DFT results

1. Ga7P6As in Imm2, -1% [100] uniaxial strain: DFT-PBE volume 21 Å³/atom
2. Sn2GeMgO4, isolated sheet: r2SCAN+rVV10 (remark: doubtful) electron affinity 2.1 eV
3. Cr2As in P4/nmm, biaxial ε_∥ = -2%, (001) plane: DFT-PBEsol (remark: doubtful) net moment 0.0 μB/atom
4. Al4Ti3 in C2/m: DFT-PBE energy of formation -0.3 eV/atom
5. NbSiC2 in P3m1: DFT-PBE energy of formation 0.0 eV/atom
6. TiZrHfN3 in P3m1, biaxial ε_∥ = +1.5%, (0001) plane: PET-OMAD-S (machine-learned potential) energy relative to the unstrained cell 5.547 meV/atom, mean in-plane stress, positive in tension 5.422 GPa
7. rutile TiO2 in P42/mnm: DFT (LDA) (remark: doubtful) static permittivity 179; vs measured: static permittivity = 85 (rutile, ceramic)
8. C in Fmmm, -1% [100] uniaxial strain: rev-vdW-DF2 lattice constant a 2.442 Å, lattice constant b 4.277 Å, lattice constant c 6.676 Å, density 2.288 g/cm³, mean distance to the nearest neighbour 1.415 Å, shortest distance from C to its first shell of neighbours 1.415 Å; vs measured: C (Fmmm): a = 2.456, b = 4.254, c = 6.696 Å (diffraction, on the paper's own axes); unstrained C (phase not stated): density = 2.25 g/cm³
9. ScGaAl2O6 in R3, R3 order with 50% unlike pairs: DFT-PBE (remark: doubtful: it includes the strain energy of another functional's geometry) energy relative to the R3 order with 100% unlike pairs 7.387 meV/atom
10. layered perovskite TiSr2O4, biaxial ε_∥ = +1%, (110) plane: DFT-PBE lattice constant a 3.932 Å, lattice constant c 12.81 Å, density 4.818 g/cm³, mean distance to the nearest neighbour 2.140 Å, shortest distance from Ti to its first shell of neighbours 1.966 Å, longest distance from Ti to its first shell of neighbours 2.015 Å; vs measured: unstrained TiSr2O4 (I4/mmm): density = 4.7 g/cm³; unstrained TiSr2O4 (tetragonal layered perovskite, I4/mmm): a = 3.876, c = 12.561 Å (powder, from SrCO3 + TiO(OH)2, annealed 1100 C, X-ray diffraction)
11. ordered Hf0.5Ti0.5O2 in Cm, +1% [010] uniaxial strain: DFT-PBE calculated band gap 3.0 eV; vs measured: Hf0.5Ti0.5O2 (orthorhombic, Pbcn): optical gap = 3.42 eV (film, annealed, indirect allowed transition, XPS Hf:Ti 0.38:0.62, optical absorption)
12. BAs in P63mc, on the lattice of BP: PBEsol+D3(BJ) calculated band gap 0.3 eV; vs measured: unstrained BAs (cubic (zinc blende), F-43m): band gap = 1.82 eV (single crystal, 300 K, UV-visible absorption)
13. AlP in R-3m: RPBE+D3 energy of formation -0.4 eV/atom; vs measured: AlP (zincblende, F-43m): formation enthalpy = -164.4 kJ/mol (298.15 K)
14. ReK2F4Cl2 in P4/mmm: SevenNet-l3i5 (machine-learned potential) elastic constant C11 81.60 GPa, elastic constant C12 27.01 GPa, elastic constant C13 8.74 GPa, elastic constant C33 35.43 GPa, elastic constant C44 -0.02 GPa
15. ordered HgS0.8Te0.2 in I-4m2: DFT (LDA) (remark: doubtful) shear modulus (Hill average) 11.60 GPa, Young's modulus (Hill average) 32.71 GPa, elastic constant C11 86.53 GPa, elastic constant C12 42.60 GPa, elastic constant C13 54.62 GPa, elastic constant C33 67.98 GPa
16. WPbS2Se2 in P2/m, -1.6% [001] uniaxial strain: DFT (LDA) calculated band gap 0.0 eV
17. cubic TiS2 in Fd-3m, biaxial ε_∥ = +0.75%, (001) plane: DFT-PBE energy relative to the unstrained cell 0.366 meV/atom, mean in-plane stress, positive in tension 0.581 GPa
18. ScCuSbCl in R3m: DFT (LDA) (remark: doubtful) density of states within about 0.2 eV of the Fermi level 0.381 states/eV per atom
19. zinc-blende GaP: DFT-PBEsol volume 20 Å³/atom; vs measured: volume = 20.24 Å³/atom (diffraction)
20. BN in Fmm2: r2SCAN+rVV10 volume 9 Å³/atom; vs measured: BN (F-43m): volume = 5.91 Å³/atom (diffraction)
21. AlCuGeSe4 in I-4, biaxial ε_∥ = +1%, (100) plane: PET-MAD-S 1.6 (machine-learned potential) energy relative to the unstrained cell 0.966 meV/atom, mean in-plane stress, positive in tension 0.651 GPa
22. Pd3Co5Fe2 in P3m1: DFT-PBEsol lattice constant a 2.587 Å, lattice constant c 20.71 Å, density 10.04 g/cm³, mean distance to the nearest neighbour 2.479 Å
23. α-cristobalite SiO2, under 1.5 GPa pressure: PBE+D3(BJ)-ATM hole mass (harmonic mean over directions) 2.090 m_e
24. CrTi2ZrC4 in C2/m, biaxial ε_∥ = +0.5%, (001) plane: DFT-PBEsol volume 10 Å³/atom